First-principles data

1. K4SnO4 (potassium orthostannate) in #2, -1.5% biaxial strain in the (001) plane: MACE-MPA-0 (machine-learned potential) volume per atom 20.8 Å^3/atom [experimental value: unstrained K4SnO4 (P-1): volume 19.83 Å³/atom (diffraction)]
2. YSc5In2N8 in #160, +3% uniaxial strain along [11-20]: SevenNet-l3i5+D3(BJ) (machine-learned potential) volume per atom 12.2 Å^3/atom
3. MgCu2O4 in #88: DFT (LDA) volume per atom 9.4 Å^3/atom
4. Mo3SnTe8 in #25: DFT (LDA) volume per atom 26.4 Å^3/atom
5. Cd2Sn2S3Te in #47: SevenNet-l3i5 (machine-learned potential) volume per atom 24.5 Å^3/atom
6. WRu in #123: DFT (LDA) volume per atom 14.4 Å^3/atom
7. Y2O3 (yttrium sesquioxide) in #56: DFT-r2SCAN volume per atom 14.7 Å^3/atom [experimental value: Y2O3 (Ia-3): volume 14.89 Å³/atom (diffraction)]
8. Cd3TeS2 in Cmc21, +1.2% uniaxial strain along [100]: DFT (LDA) volume per atom 27.2 Å^3/atom
9. InGaP2 in Pmn21, -2% uniaxial strain along [100]: GFN1-xTB (tight binding) volume per atom 23.8 Å^3/atom
10. InSbSe2Te in R3m: PBE+D3(BJ) volume per atom 27.5 Å^3/atom
11. ZrSi (zirconium monosilicide) in #194: PET-MAD-S 1.6 (machine-learned potential) volume per atom 24.8 Å^3/atom [experimental value: ZrSi (Cmcm): volume 17.49 Å³/atom (diffraction)]
12. W4S4Se3Te in #6: GFN1-xTB (tight binding) (remark: doubtful: it relaxed to a cell whose proportions differ from the given one's by over 8%) volume per atom 18.0 Å^3/atom
13. TaCo3 in #194, at 5 GPa: DFT-PBEsol volume per atom 11.3 Å^3/atom [experimental value: TaCo3 (Pm-3m) at ambient pressure: volume 12.36 Å³/atom (diffraction)]
14. antiperovskite Na3OI: PET-OMAD-S (machine-learned potential) volume per atom 20.4 Å^3/atom
15. TaVN2 in #8: DFT-PBEsol volume per atom 11.6 Å^3/atom
16. Pb2STe in #123: DFT-PBE volume per atom 31.6 Å^3/atom
17. InGa2AlAs4 in #160: PET-OMAD-S (machine-learned potential) volume per atom 24.1 Å^3/atom
18. Sn2GeTe3S2Se in P3m1: PBE+D3(BJ) volume per atom 24.9 Å^3/atom
19. MgCo3O4 in P2/m, -2.4% uniaxial strain along [010]: DFT-PBEsol volume per atom 8.8 Å^3/atom
20. Si5Ge2Sn3 in #8: DFT (LDA) volume per atom 23.4 Å^3/atom
21. Al2PAs in #160: PW91 volume per atom 22.1 Å^3/atom
22. Sc3V3Tl2C2 in #115, -1% biaxial strain in the (110) plane: DFT-PBE volume per atom 16.0 Å^3/atom
23. tetragonal perovskite strontium hafnium oxide, +1.5% biaxial strain in the (001) plane: PET-OMat-S (machine-learned potential) volume per atom 14.2 Å^3/atom
24. Y2CdZrO6 in #14, -3% uniaxial strain along [100]: DFT-PBE volume per atom 13.9 Å^3/atom